DFT results

PBEsol run on Ga2S2Te in I41md (remark: without LO-TO splitting) finished: highest-frequency Γ mode without LO–TO splitting = 386 1/cm
PET-MAD-S 1.6 (machine-learned potential) run on CdZnS2 in Pmc21 (remark: without LO-TO splitting) finished: highest-frequency Γ mode without LO–TO splitting = 323 1/cm
PBEsol run on antifluorite rubidium sulphide in Fm-3m, under biaxial strain of -1% in the (001) plane (remark: without LO-TO splitting) finished: highest-frequency Γ mode without LO–TO splitting = 165 1/cm
PBEsol run on Cs2Pb2Br3I3 in Pmmm (remark: without LO-TO splitting) finished: highest-frequency Γ mode without LO–TO splitting = 117 1/cm
rev-vdW-DF2 run on Si3H in P-3m1, under biaxial strain of -1% in the (0001) plane (remark: without LO-TO splitting) finished: highest-frequency Γ mode without LO–TO splitting = 2113 1/cm
WC run on beta-lead(IV) oxide in P42/mnm (remark: without LO-TO splitting) finished: highest-frequency Γ mode without LO–TO splitting = 589 1/cm [experiment: highest zone-centre phonon = 653 cm⁻¹ (Raman)]
PBE+D3 run on Zn2PCl in P3m1 (remark: without LO-TO splitting) finished: highest-frequency Γ mode without LO–TO splitting = 352 1/cm
MACE-MPA-0+D3(BJ) (machine-learned potential) run on SbAsP2 in P1, shear strain of +4.5% between the [010] and [100] directions (remark: without LO-TO splitting) finished: highest-frequency Γ mode without LO–TO splitting = 275 1/cm
SevenNet-l3i5 (machine-learned potential) run on La2FeSiO6 in P-1 (remark: not the ground state; without LO-TO splitting) finished: highest-frequency Γ mode without LO–TO splitting = 735 1/cm
PBE run on Ag5CuSn2 in Pmm2 (remark: without LO-TO splitting) finished: highest-frequency Γ mode without LO–TO splitting = 152 1/cm
PET-OMat-S (machine-learned potential) run on NbVO4 in I41md (remark: without LO-TO splitting) finished: highest-frequency Γ mode without LO–TO splitting = 784 1/cm
PBEsol run on ordered CdS0.5Se0.5 in P-4m2, under biaxial strain of +1.5% in the (001) plane (remark: without LO-TO splitting) finished: highest-frequency Γ mode without LO–TO splitting = 250 1/cm
PET-OMat-S (machine-learned potential) run on zirconium germanate in P-4m2 (remark: without LO-TO splitting) finished: highest-frequency Γ mode without LO–TO splitting = 682 1/cm [experiment: ZrGeO4 (I41/a): highest zone-centre phonon = 802 cm⁻¹ (powder, Raman spectroscopy)]
MACE-MPA-0 (machine-learned potential) run on TeMoO6 in P4/mbm (remark: without LO-TO splitting) finished: highest-frequency Γ mode without LO–TO splitting = 989 1/cm
SevenNet-0+D3(BJ) (machine-learned potential) run on Sc3AlN4 in P-43m (remark: without LO-TO splitting) finished: highest-frequency Γ mode without LO–TO splitting = 688 1/cm
GFN1-xTB (tight binding) run on ordered Si0.5Ge0.5 in I-4m2, (001) biaxial strain, ε∥ = -2.4%, ε⊥ = 0 (remark: without LO-TO splitting) finished: highest-frequency Γ mode without LO–TO splitting = 473 1/cm [experiment: Si0.5Ge0.5 (diamond-type random alloy, Fd-3m): highest zone-centre phonon = 490 cm⁻¹ (film, 300 K, Raman scattering)]
EAM (force field) run on PdPt2Ni9 in P4/mmm (remark: without LO-TO splitting) finished: highest-frequency Γ mode without LO–TO splitting = 286 1/cm
SevenNet-l3i5 (machine-learned potential) run on Ga2CO in R3m (remark: without LO-TO splitting) finished: highest-frequency Γ mode without LO–TO splitting = 648 1/cm
PBEsol run on hexagonal yttrium oxide sulfide (remark: without LO-TO splitting) finished: highest-frequency Γ mode without LO–TO splitting = 461 1/cm
PBEsol run on rubidium cadmium bromide in Pm-3m (remark: without LO-TO splitting) finished: highest-frequency Γ mode without LO–TO splitting = 163 1/cm
PET-OMat-S (machine-learned potential) run on ordered GeSe0.5Te0.5 in P3m1 (remark: without LO-TO splitting) finished: highest-frequency Γ mode without LO–TO splitting = 206 1/cm
PBEsol run on KNa2PS4 in I-42m (remark: without LO-TO splitting) finished: highest-frequency Γ mode without LO–TO splitting = 531 1/cm
PET-OMat-S (machine-learned potential) run on PtNi6CuAl8 in Pmmm (remark: without LO-TO splitting) finished: highest-frequency Γ mode without LO–TO splitting = 367 1/cm
PBEsol run on HfZrN2 in P4/mmm, +2% uniaxial strain along [100] (remark: without LO-TO splitting) finished: highest-frequency Γ mode without LO–TO splitting = 524 1/cm
PBEsol run on hafnium dioxide in P42/nmc, under uniaxial strain of +3% in the [001] direction, other dimensions fixed (remark: without LO-TO splitting) finished: highest-frequency Γ mode without LO–TO splitting = 672 1/cm [experiment: unstrained HfO2 (P21/c): highest zone-centre phonon = 773 cm⁻¹ (Raman scattering)]
PBEsol run on hexagonal-diamond germanium in P63/mmc, under biaxial strain of +2.4% in the (0001) plane (remark: without LO-TO splitting) finished: highest-frequency Γ mode without LO–TO splitting = 285 1/cm [experiment: unstrained Ge (4-layer polytype, P63/mmc): highest zone-centre phonon = 299 cm⁻¹ (powder, Raman)]
MACE-MPA-0 (machine-learned potential) run on Ag3Cu2NiSn2 in Pmm2 (remark: without LO-TO splitting) finished: highest-frequency Γ mode without LO–TO splitting = 170 1/cm
Tersoff (force field) run on ordered Ge0.25Si0.75 in P3m1, under biaxial strain of +2% in the (10-10) plane (remark: without LO-TO splitting) finished: highest-frequency Γ mode without LO–TO splitting = 505 1/cm [experiment: Ge0.25Si0.75 (diamond-type random alloy, Fd-3m): highest zone-centre phonon = 502 cm⁻¹ (film, 300 K, Raman scattering)]
PBE run on CsCl-type IrGa in Pm-3m, on the lattice of IrAl (remark: without LO-TO splitting) finished: highest-frequency Γ mode without LO–TO splitting = 188 1/cm
PBEsol run on ordered Cs0.5Li0.5I in P-3m1 (remark: without LO-TO splitting) finished: highest-frequency Γ mode without LO–TO splitting = 238 1/cm
PET-MAD-S 1.6 (machine-learned potential) run on Nb4C3Si MAX phase (remark: without LO-TO splitting) finished: highest-frequency Γ mode without LO–TO splitting = 574 1/cm
MACE-MPA-0 (machine-learned potential) run on TiNb2N3 in Immm (remark: without LO-TO splitting) finished: highest-frequency Γ mode without LO–TO splitting = 505 1/cm